Computed values

magnesium iridium aluminum silicide Mg$_{4}$Ir$_{8}$Al$_{3}$Si (Pm$\bar{3}$m) | OFR2 | calculated E$_{gap}$: 0.0 eV
zinc selenide ZnSe (P6$_{3}$mc) | HSE06 | calculated E$_{gap}$: 2.5 eV [measured: ZnSe (phase not stated): band gap 2.82 eV (direct, low temperature)]
intermetallic SrAu$_{2}$Sn$_{2}$ (P4/nmm), constrained to the SrAu$_{2}$Zn$_{2}$ lattice | HISS+SOC | calculated E$_{gap}$: 0.0 eV
Pd2CuSn4 (R-3m), +3% biaxial strain in the (11-20) plane | HSE06 | calculated E$_{gap}$: 0.0 eV
chalcopyrite GaAgTe$_{2}$, 2 GPa | HSE06 | calculated E$_{gap}$: 1.3 eV [measured: GaAgTe2 (I-42d) at ambient pressure: band gap 1.36 eV]
C6H6In2F2Se4 (P-1), at 1 GPa | SCAN+rVV10 | calculated E$_{gap}$: 3.0 eV
rubidium mercury selenide Rb$_{2}$HgSe$_{2}$ (C2/m), constrained to the Cs$_{2}$HgSe$_{2}$ lattice | r²SCAN0 | calculated E$_{gap}$: 3.2 eV
GaBaBO$_{4}$ (Pnma), constrained to the PbGaBO$_{4}$ lattice | PBEsol | calculated E$_{gap}$: 3.5 eV
niobium cobalt germanide NbCoGe (Pnma), +0.75% [001] uniaxial strain | vdW-DF2 | calculated E$_{gap}$: 0.0 eV
intermetallic Sc$_{2}$PdAu (P4/mmm) | r²SCAN | calculated E$_{gap}$: 0.0 eV
Lu$_{6}$TeO$_{12}$ (R$\bar{3}$) | SOGGA11-X | calculated E$_{gap}$: 6.8 eV
intermetallic Sc$_{2}$Pt$_{9}$Ga (P4/mmm) | HISS | calculated E$_{gap}$: 0.0 eV
C$_{2}$N$_{2}$S$_{2}$Se (Pnma), (001) plane strained biaxially by +1.2% | HISS | calculated E$_{gap}$: 3.7 eV
GaAlAu$_{2}$SSe$_{3}$ (P1), constrained to the Ag$_{2}$AlGaSSe$_{3}$ lattice | HSE06 | calculated E$_{gap}$: 2.3 eV
intermetallic MgTaPt$_{2}$ (Fm$\bar{3}$m) | r²SCAN+SOC | calculated E$_{gap}$: 0.0 eV
VRb$_{2}$SeCl$_{5}$ (I4mm), constrained to the Rb$_{2}$NbSeCl$_{5}$ lattice | r²SCANh | calculated E$_{gap}$: 1.8 eV